Calculated properties

rhombohedral lanthanum osmium bromide (La7OsBr12) [R-3, #148] | DFT-HSE06 | calculated minimum vertical gap between the valence and conduction bands: 0.42 eV | calculated energy gap including spin-orbit interaction: 0.34 eV
RbNaPtS2 [Cmc21] | DFT-HSE06 | calculated minimum vertical gap between the valence and conduction bands: 2.93 eV | calculated energy gap including spin-orbit interaction: 2.28 eV | calculated smallest same-k valence-to-conduction gap with SOC: 2.86 eV
TlFe2PdCl8 [C2/m] | DFT-HSE06 | calculated minimum vertical gap between the valence and conduction bands: 1.58 eV
rhombohedral rubidium scandium chloride (Rb3Sc2Cl9) [R-3c, #167] | DFT-HSE06 | calculated minimum vertical gap between the valence and conduction bands: 5.31 eV | calculated energy gap including spin-orbit interaction: 5.30 eV
orthorhombic lanthanum oxide fluoride (LaOF) [Pnma, #62] | DFT-r2SCAN | calculated minimum vertical gap between the valence and conduction bands: 5.25 eV
trigonal CaHgS2O8 [P-3m1, #164] | DFT-r2SCAN | calculated minimum vertical gap between the valence and conduction bands: 3.06 eV | calculated energy gap including spin-orbit interaction: 2.93 eV
orthorhombic Rb2GaB5O10·4H2O [C2221, #20] | DFT-HSE06 | calculated minimum vertical gap between the valence and conduction bands: 6.88 eV | calculated energy gap including spin-orbit interaction: 6.88 eV
triclinic C20H16Cl4 [P-1, #2] | DFT-HSE06 | calculated minimum vertical gap between the valence and conduction bands: 4.74 eV | calculated energy gap including spin-orbit interaction: 4.72 eV
tetragonal rubidium thallium iodide (RbTl2I3) [I4/mmm, #139] | DFT-HSE06 | calculated minimum vertical gap between the valence and conduction bands: 3.17 eV | calculated energy gap including spin-orbit interaction: 2.75 eV | calculated smallest same-k valence-to-conduction gap with SOC: 2.75 eV
C6H12CuN4OS2 [Cc] | DFT-HSE06 | calculated minimum vertical gap between the valence and conduction bands: 3.64 eV
monoclinic magnesium gallium sulfide (MgGa2S4) [C2/c, #15] | DFT-r2SCAN | calculated minimum vertical gap between the valence and conduction bands: 2.65 eV
monoclinic HgFr2Po2 [C2/m, #12] | r2SCAN+rVV10 | calculated minimum vertical gap between the valence and conduction bands: 1.53 eV | calculated energy gap including spin-orbit interaction: 0.72 eV | calculated smallest same-k valence-to-conduction gap with SOC: 1.03 eV
Li3Eu2NbN4 [C2/c] | DFT-HSE06 | calculated minimum vertical gap between the valence and conduction bands: 1.79 eV
cubic strontium zinc rhodium oxide (Sr2ZnRhO6) [Fm-3m, #225] | DFT-HSE06 | calculated minimum vertical gap between the valence and conduction bands: 0.96 eV
ScSeO4 [Pc] | DFT-HSE06 | calculated minimum vertical gap between the valence and conduction bands: 4.96 eV | calculated energy gap including spin-orbit interaction: 4.85 eV
monoclinic sodium titanium vanadium oxide (Na3TiV3O8) [C2/m, #12] | DFT-HSE06 | calculated minimum vertical gap between the valence and conduction bands: 2.75 eV
MgMnSnO4 [Imma] | r2SCAN+U | calculated minimum vertical gap between the valence and conduction bands: 1.99 eV | calculated energy gap including spin-orbit interaction: 1.99 eV
monoclinic silver copper magnesium fluoride (Ag2CuMgF6) [P21/c, #14] | r2SCAN+U | calculated minimum vertical gap between the valence and conduction bands: 2.14 eV
P2Te2O9 [Cc] | DFT-HSE06 | calculated minimum vertical gap between the valence and conduction bands: 5.07 eV | calculated energy gap including spin-orbit interaction: 4.92 eV | calculated smallest same-k valence-to-conduction gap with SOC: 4.94 eV; vs experimental value: band gap = 4.3 eV
Rb4BeH6 [Cm] | DFT-r2SCAN | calculated minimum vertical gap between the valence and conduction bands: 3.75 eV
monoclinic TlBSe2S [Cc, #9] | DFT-HSE06 | calculated minimum vertical gap between the valence and conduction bands: 2.37 eV | calculated energy gap including spin-orbit interaction: 1.64 eV | calculated smallest same-k valence-to-conduction gap with SOC: 2.25 eV
Rb2CeErSe4 [P2/m] | DFT-HSE06 (remark: 4f levels left out) | calculated minimum vertical gap between the valence and conduction bands: 2.85 eV
monoclinic rubidium beryllium uranium sulfide (RbBeUS4) [P21/m, #11] | DFT-HSE06 | calculated minimum vertical gap between the valence and conduction bands: 1.01 eV
AsSCl [P21/c] | DFT-HSE06 | calculated minimum vertical gap between the valence and conduction bands: 3.13 eV | calculated energy gap including spin-orbit interaction: 2.96 eV
trigonal CsFeSe2O8 [P-3m1, #164] | DFT-HSE06 | calculated minimum vertical gap between the valence and conduction bands: 3.63 eV
triclinic C16H8F8I4S2 [P-1, #2] | DFT-HSE06 | calculated minimum vertical gap between the valence and conduction bands: 4.23 eV | calculated energy gap including spin-orbit interaction: 4.11 eV | calculated smallest same-k valence-to-conduction gap with SOC: 4.20 eV
triclinic C32H28Co3N6O10 [P-1, #2] | DFT-HSE06 | calculated minimum vertical gap between the valence and conduction bands: 3.06 eV
KBa2PaSe5 [Immm] | DFT-HSE06 | calculated minimum vertical gap between the valence and conduction bands: 2.09 eV | calculated energy gap including spin-orbit interaction: 1.83 eV | calculated smallest same-k valence-to-conduction gap with SOC: 1.92 eV
tetragonal PaSiO4 [I41/amd, #141] | DFT-HSE06 | calculated minimum vertical gap between the valence and conduction bands: 2.73 eV
GdPtSb [F-43m] | DFT-HSE06 | calculated minimum vertical gap between the valence and conduction bands: 0.78 eV
monoclinic rubidium neptunium nitride (RbNpN2) [C2/m, #12] | DFT-HSE06 | calculated minimum vertical gap between the valence and conduction bands: 2.11 eV
monoclinic AuCs4HCl2 [P2/m, #10] | DFT-HSE06 | calculated minimum vertical gap between the valence and conduction bands: 3.42 eV | calculated energy gap including spin-orbit interaction: 3.28 eV | calculated smallest same-k valence-to-conduction gap with SOC: 3.35 eV